First-principles data

Calculations on marcasite-type FeSe2 (Pnnm) with r²SCAN+rVV10 yield an enthalpy of formation of -0.34 eV per atom. Experiment gives it a formation enthalpy of -108.7 kJ/mol (powder, 298.15 K, assessed thermochemical data). With PBE+D3, we obtain for spinel MnCr₂S₄ (remark: D3 may have made this false) an enthalpy of formation of -0.84 eV per atom. Calculations on Ba2ZnWO6 (Fm-3m) (on the r2SCAN structure) with r²SCAN0 yield a calculated smallest direct gap of 5.58 eV. With OFR2, we obtain for B1 PbTe an isotropic shear modulus of 27.3 GPa, a polycrystalline Young's modulus E of 68.0 GPa, an orientation-averaged Poisson's ratio of 0.247, a C11 of 124 GPa, a C12 of 5.0 GPa and a C13 of 5.0 GPa. Measurements on it find a shear modulus of 23.1 GPa, a Young's modulus of 54.1 GPa (300 K, ultrasonic pulse-echo), a Poisson's ratio of 0.26, a C11 of 104 GPa (ultrasound velocity) and a C12 of 7.64 GPa (single crystal, 303.2 K). With PBE0, we obtain for tetragonal NdAlGe (I4₁md) an enthalpy of formation of -0.82 eV per atom. Calculations on β-AgI (P63mc) with DFT-PBE yield an enthalpy of formation of -0.27 eV per atom. In experiments on it, the formation enthalpy is -61.8 kJ/mol (iodargyrite, 298 K). With AM05, we obtain for cubic PtAs₂ (Pa3̄) an enthalpy of formation of -0.55 eV per atom. Experiment gives PtAs2 (Pa-3) a formation enthalpy of -176 kJ/mol (give or take 0.051, at 298 K, from decomposition pressures by torsion effusion). With BEEF-vdW, we obtain for ZrPd (Cmcm) an atomic volume of 19.4 Å^3/atom.